| crystal | symmetry | method | volume [Å³/atom] | experimental value |
|---|---|---|---|---|
| Hg2SeS | Cm | PBEsol | 27 | - |
| monoclinic ZrH2S2 | C2/m, No. 12 | BEEF-vdW | 21 | - |
| triclinic Ir4Sb3AsTe4 | P1, No. 1 | HSE06 | 21 | - |
| tetragonal Sc3CoIn2 | P4/mmm, No. 123 | MACE-MPA-0 (machine-learned potential) | 20 | - |
| tetragonal La2Sc2BiSb | I4mm, No. 107 | HSEsol | 28 | - |
| HfO2 | P42/nmc | r2SCAN+D3(BJ)-ATM | 11 | HfO2 (P21/c): volume 11.53 Å³/atom (diffraction) |
| monoclinic Fr4Mg2SeS3 | Cm, No. 8 | PBEsol | 35 | - |
| orthorhombic Ta6V2Pd | Immm, No. 71 | PET-OMat-S (machine-learned potential) | 17 | - |
| tetragonal Pd5Zn2Al | I4/mmm, No. 139 | r2SCAN | 14 | - |
| tetragonal Zr4NiGa | P4/mcc, No. 124 | PBEsol | 19 | - |
| SbNO | Cc | vdW-DF2 | 21 | - |
| orthorhombic MgZnHf4O10 | Amm2, No. 38 | MACE-MPA-0 (machine-learned potential) | 14 | - |
| alpha-silver metavanadate | C2/c, No. 15 | MACE-MPA-0 (machine-learned potential) | 16 | volume 14.08 Å³/atom (diffraction) |
| rhombohedral CoPt | R3m, No. 160 | PET-OMat-S (machine-learned potential) | 14 | CoPt (P4/mmm): volume 13.34 Å³/atom (diffraction) |
| triclinic Al4Ga2AsP5 | P1, No. 1 | r2SCAN | 21 | - |
| tetragonal PdCuIn4 | P4/mmm, No. 123 | HSE12s | 22 | - |